{"compound": "orthorhombic Hf2Ti2In", "space_group": "Pmmm, orthorhombic", "system": "1/1 superlattice", "method": "GGA-PBEsol", "formation energy [eV per atom]": -0.07}
{"compound": "tetragonal MnCo2Al4", "space_group": "P4/mmm, tetragonal", "method": "PET-OMat-S (machine-learned potential)", "remark": "not the ground state", "Voigt–Reuss–Hill shear modulus [GPa]": 79.52, "VRH Young's modulus [GPa]": 200.6, "single-crystal elastic constant C11 [GPa]": 275.1, "single-crystal elastic constant C12 [GPa]": 44.87, "single-crystal elastic constant C13 [GPa]": 100.6, "single-crystal elastic constant C33 [GPa]": 219.0}
{"compound": "MnAsTe2", "space_group": "R-3m", "system": "4 + 4 superlattice", "method": "GGA-PBEsol", "formation energy [eV per atom]": 0.07}
{"compound": "Ni3GaTe2", "system": "sheet", "method": "rVV10", "DOS near EF (about ±0.2 eV) [states/eV per atom]": 0.669}
{"compound": "B1 zinc oxide", "observed": "ZnO (P63mc): Poisson's ratio = 0.348 (ceramic, 298 K, 1.8% porosity); ZnO (wurtzite, P63mc): shear modulus = 46 GPa (single crystal, average computed from measured stiffnesses), Young's modulus = 124 GPa", "method": "GGA-PBEsol", "Voigt–Reuss–Hill shear modulus [GPa]": 69.94, "VRH Young's modulus [GPa]": 186.8, "single-crystal elastic constant C11 [GPa]": 259.1, "single-crystal elastic constant C12 [GPa]": 153.7, "single-crystal elastic constant C44 [GPa]": 84.52, "polycrystalline Poisson's ratio ν (Hill average)": 0.335}
{"compound": "Cu3Sn", "space_group": "P63/mmc", "observed": "Cu3Sn (Cmcm): band gap = 0 eV (metallic, no gap)", "method": "r²SCAN", "calculated electronic band gap [eV]": 0.00}
{"compound": "Cu3Ag3Sn2", "space_group": "P21/m", "system": "2 + 2 superlattice", "method": "LDA", "calculated electronic band gap [eV]": 0.00}
{"compound": "RhLiZnGa", "space_group": "P-1", "system": "2 + 2 superlattice", "method": "PET-OMAD-S (machine-learned potential)", "volume [Å3/atom]": 13.6}
{"compound": "tetragonal Co2AgSn", "space_group": "P4/mmm, tetragonal", "method": "GGA-PBEsol", "formation energy [eV per atom]": 0.20}
{"compound": "trigonal Ti4Ga2GeC", "space_group": "P-3m1, trigonal", "system": "1/1 superlattice", "method": "MVS", "DOS near EF (about ±0.4 eV) [states/eV per atom]": 0.601}
{"compound": "hexagonal NbMoC2", "space_group": "P6_3/mmc, hexagonal", "method": "r²SCAN", "volume [Å3/atom]": 11.1}
{"compound": "monoclinic Cs2AuCuSe2", "space_group": "C2/m, monoclinic", "method": "HSE06", "calculated electronic band gap [eV]": 2.50}
{"compound": "Ag2Cd2InGa", "space_group": "Pm", "method": "MACE-MPA-0 (machine-learned potential)", "formation energy [eV per atom]": 0.00}
{"compound": "monoclinic Sr2Ca2NiCo3", "space_group": "Pm, monoclinic", "system": "2/2 superlattice", "method": "BEEF-vdW", "net spin moment [μ_B/atom]": 0.31}
{"compound": "rhombohedral HfTiFe3As2", "space_group": "R3m, rhombohedral", "system": "1/1 superlattice", "method": "HSE06", "volume [Å3/atom]": 13.2}
{"compound": "rhombohedral NbVSe4", "space_group": "R3m, rhombohedral", "system": "1/1 superlattice", "method": "optB88-vdW", "remark": "doubtful: it includes the strain energy of another functional's geometry", "formation energy [eV per atom]": -0.79}